First-principles data

Mg2Pd3Sn (P-3m1) | DFT-LDA | V/N: 16 Å³ per atom
Al2GaIn3Sb6 (Cm) | MACE-MPA-0 (machine-learned potential) | V/N: 33 Å³ per atom
CSi7Sn2 (R3m), +1.5% biaxial strain in the (0001) plane | DFT-LDA | V/N: 20 Å³ per atom
TiMoAu (P4/nmm) | HISS+SOC | V/N: 16 Å³ per atom
Pt3RuSr8 (Pm-3m) | HISS | V/N: 34 Å³ per atom
ClLiO4 (I-42m) | GGA-PBEsol | V/N: 12 Å³ per atom; vs experimental value: ClLiO4 (Pnma): volume = 11.91 Å³/atom (173 K, diffraction)
Mg2HgO3 (Cmcm) | GGA-PBEsol | V/N: 11 Å³ per atom
BeS (P-3m1), -3% biaxial strain in the (0001) plane | rVV10 | V/N: 15 Å³ per atom
PdTa3 (Pm-3n) | PET-OMAD-S (machine-learned potential) | V/N: 17 Å³ per atom
ScAl3N4 (Amm2), at 8 GPa | DFT-LDA | V/N: 11 Å³ per atom
InPt5 (P2/m) | OFR2 | V/N: 16 Å³ per atom
Al4C4Si (P6_3mc) | PET-OMat-S+D3(BJ) (machine-learned potential) | V/N: 11 Å³ per atom; vs experimental value: volume = 11.20 Å³/atom (298 K, diffraction)
AcLuNa2S4 (P2/m) | GGA-PBEsol | V/N: 24 Å³ per atom
zinc-blende HgSe (F-43m), -2% biaxial strain in the (110) plane | SCAN | V/N: 29 Å³ per atom; vs experimental value: unstrained HgSe (F-43m): volume = 28.07 Å³/atom (diffraction)
Y3Ag2Ga (P4/mmm) | PET-OMat-S (machine-learned potential) | V/N: 24 Å³ per atom
Al5InP3Sb3 (P3m1) | PET-MAD-S 1.6 (machine-learned potential) | V/N: 26 Å³ per atom
Al2Nb3W (P4/mmm) | r²SCAN | V/N: 17 Å³ per atom
beryllium telluride (P4_2/mnm) | DFT-LDA | V/N: 23 Å³ per atom
Ir6Zn3ZrAl2 (Immm) | HSE | V/N: 14 Å³ per atom
TiSn3S6Te2 (P3m1), -3% uniaxial strain along [11-20] | r2SCAN+D3(BJ) | V/N: 24 Å³ per atom
BaBi2LaNi2 (P-3m1) | AM05 | V/N: 26 Å³ per atom
tetragonal hafnium oxide, +4.5% uniaxial strain along [001] | MACE-MPA-0 (machine-learned potential) | V/N: 12 Å³ per atom; vs experimental value: unstrained HfO2 (P21/c): volume = 11.53 Å³/atom (diffraction)
Ge3O6Sn (R3), at 0.5 GPa | rVV10 | V/N: 14 Å³ per atom
NbCu4 (I4/m) | AM05 | V/N: 13 Å³ per atom
RhSnZr6 (Pm-3) | r2SCAN+D3(BJ)+SOC | V/N: 21 Å³ per atom
Cl3Cs2IPb (I4mm) | PET-MAD-S 1.6 (machine-learned potential) | V/N: 42 Å³ per atom
CuSr (R-3m) | PET-MAD-S 1.6 (machine-learned potential) | V/N: 31 Å³ per atom
Al3Ga4InSb8 (R3m) | GGA-PBEsol | V/N: 30 Å³ per atom
Au2Ti5W (P-4m2) | r²SCAN | V/N: 16 Å³ per atom
MnO6PdPt2 (Cmmm) | r²SCAN (remark: not the ground state) | V/N: 11 Å³ per atom
CeCuGe (P6_3/mmc), +1.6% biaxial strain in the (0001) plane | AM05 | V/N: 20 Å³ per atom; vs experimental value: unstrained CeCuGe (P63/mmc): volume = 21.15 Å³/atom (diffraction)
F2Ga2MoO8W (P-4m2), -0.8% uniaxial strain along [100] | GGA-PBEsol | V/N: 13 Å³ per atom